First-principles data

Compound & Symmetry & System & observed & Method & Remark & Average volume per atom [Å3/atom] \\
\hline
Li$_5$AuCl$_6$ & C2/m & - & - & LDA & - & 16.8 \\
ZrTiO$_4$ & Pmmm & +1% [001] uniaxial strain & - & rigid-ion Morse (force field) & - & 11.8 \\
Sc$_3$Al$_2$N$_5$ & R-3m & -0.75% [11-20] uniaxial strain & - & PET-OMat-S (machine-learned potential) & - & 10.3 \\
MgZnO$_2$ & P-6m2 & (10-10) in-plane biaxial strain of -1.5% & - & SevenNet-l3i5+D3(BJ) (machine-learned potential) & - & 11.2 \\
MgCd$_5$S$_3$Se$_3$ & P3m1 & (0001) in-plane biaxial strain of -0.5% & - & PET-OMAD-S (machine-learned potential) & - & 25.9 \\
RuNi4Si10 & Immm & - & - & PBE & - & 13.7 \\
Zr3Ti2Si3 & P63/mcm & - & - & RPBE & - & 18.0 \\
Ga$_3$AlAs$_4$ & R3m & +4.5% [1-100] uniaxial strain & - & PBEsol & - & 23.3 \\
monoclinic ordered HgS0.25Se0.25Te0.5 & #6 & - & - & PBE+D3(BJ) & - & 31.8 \\
Lu$_2$TaNbO$_8$ & Immm & +1.2% [001] uniaxial strain & - & r2SCAN & - & 13.0 \\
Sn & I-43d & - & Sn (I41/amd): volume = 27.06 Å³/atom (298 K, diffraction) & LDA & - & 25.9 \\
Hf$_3$ZrN$_4$ & Pm-3m & - & - & MACE-MPA-0 (machine-learned potential) & - & 11.8 \\
rock-salt TiC & Fm-3m & - & volume = 10.13 Å³/atom (diffraction) & PET-OMAD-S (machine-learned potential) & - & 9.9 \\
Sr2ZrSnO6 & P4mm & - & - & PBEsol & - & 13.7 \\
pyrophanite (MnTiO$_3$) & R-3 & (0001) in-plane biaxial strain of -3% & unstrained MnTiO3 (R-3): volume = 10.89 Å³/atom (diffraction) & PBEsol & - & 10.1 \\
Ni3AgAl4 & Cmmm & +0.75% biaxial strain in the (001) plane & - & PBEsol & - & 12.8 \\
WMoS$_4$ & P-6m2 & +1% [11-20] uniaxial strain & - & PET-OMAD-S+D3(BJ) (machine-learned potential) & - & 16.5 \\
PtPd$_3$Ge$_2$Si$_2$ & Amm2 & - & - & MACE-MPA-0 (machine-learned potential) & - & 15.1 \\
B$_2$S$_2$Te & I4$_1$md & at 1.5 gigapascals & - & PBEsol & - & 16.0 \\
antiperovskite Cr$_3$GaN & Pm-3m & - & - & PBE & - & 11.2 \\
InGa$_3$N$_4$ & Cm & (100) in-plane biaxial strain of +1.5% & - & PET-OMAD-S+D3(BJ) (machine-learned potential) & - & 12.4 \\
CSi3O8 & P3m1 & - & - & r2SCAN & - & 15.0 \\
Co$_2$Pd & Immm & (001) in-plane biaxial strain of +1.5% & - & SevenNet-0 (machine-learned potential) & doubtful: it relaxed to a cell whose proportions differ from the given one's by over 8% & 13.0 \\
TaWAl$_{10}$ & P312 & - & - & PBE & - & 15.9 \\
MnW$_2$Si & Fm-3m & - & - & MACE-MPA-0 (machine-learned potential) & not the ground state & 13.7 \\
zircon-type ZrSiO$_4$ & - & (001) in-plane biaxial strain of -1.5% & unstrained ZrSiO4 (I41/amd): volume = 10.90 Å³/atom (diffraction) & rigid-ion Morse (force field) & - & 10.7 \\
LiCaIn$_2$ & F-43m & - & - & PW91 & - & 24.6 \\
HgZnTe$_2$ & R3m & (11-20) in-plane biaxial strain of +3.6% & - & PBE & - & 34.6 \\
NaMnF$_5$ & C2/c & - & - & PBE+U & - & 14.3 \\
B1 CeS & - & - & volume = 24.11 Å³/atom (diffraction) & PBEsol & - & 21.9 \\
BiFeO$_3$ & R3m & - & BiFeO3 (R3c): volume = 12.47 Å³/atom (295 K, diffraction) & PET-OMat-S (machine-learned potential) & - & 13.5 \\
TaNbO$_5$ & Pm & at 3 gigapascals & - & PBE & - & 13.9 \\